Computed values

Task: estimate the r2SCAN result for Ca₂Cu₂Ag [P4/mbm].
Answer: shear modulus 17.5 GPa, Young's modulus 47.0 GPa, Poisson ratio 0.34, density 4.89 g/cm³, hydrostatic bulk modulus 49.1 GPa and universal anisotropy index 1.4

Q: What does r2SCAN give for Rh₃PtIn₄ [I4/mmm]?
A: The resistivity times mean free path along worst axis is 25.0 ×10⁻¹⁶ Ω m².

Task: estimate the r2SCAN result for ZnGaAl₂ [P4/mmm].
Answer: nearest neighbours (Ga–Al) 2.81 Å and nearest neighbours (Zn–Al) 2.81 Å

Task: estimate the r2SCAN result for Na₃Ag₃P₂ [R3̄m].
Answer: formation energy -0.3 eV/atom

Q: What does r2SCAN shifted to the HSE06 gap with spin–orbit coupling give for Cs₄TlBr₅ [I4]?
A: The onset of direct absorption at 1 per μm is 4.35 eV, the calculated onset above band gap is 0.00 eV, the onset of direct absorption at 10 per μm is 4.35 eV, the direct absorption at 589 nm is 0.00 per μm and the efficiency of an ideal solar cell 0.5 μm thick by direct absorption is 0.0 %.

Q: What does r2SCAN give for Sc4Ag3Al [P4/mmm]?
A: The interband ε2 (3 eV) is 8.5 and the interband ε2 (5 eV) is 6.7.

Task: estimate the r2SCAN+U shifted to the HSE06 gap result for Lu2NiTiO6 [R-3].
Answer: refractive index at 589 nm (across c) 2.20 and refractive index at 589 nm (along c) 2.19

Q: What does r2SCAN+rVV10 give for GeO (germanium(II) oxide) [Pca2₁]?
A: The elastic constant (C11) is 65.5 GPa, the elastic constant (C12) is 4.3 GPa, the elastic constant (C13) is -2.9 GPa, the elastic constant (C22) is 33.1 GPa, the elastic constant (C23) is 12.4 GPa and the elastic constant (C33) is 107 GPa.

Task: estimate the r2SCAN result for NbV8W3 [P3m1].
Answer: volume 14 Å³/atom

In the lab, SrFe2As2 (I4/mmm) shows a bulk modulus of 63.63 GPa (powder, 295 K, synchrotron X-ray diffraction in helium).
Q: What does r2SCAN give for SrFe2As2 [I4/mmm]?
A: The log moment slope with log volume is 0.50 and the hydrostatic bulk modulus is 59.9 GPa.

Q: What does r2SCAN give for TaFeCoSn [F-43m]?
A: The magnetisation is 0.41 T and the spin polarisation at Fermi level is 78 %.

Task: estimate the r2SCAN+U+rVV10 result for Rb₃Cr₂SnBr₉ [P3̄m1].
Answer: magnetisation 0.20 T and spin polarisation at Fermi level 100 %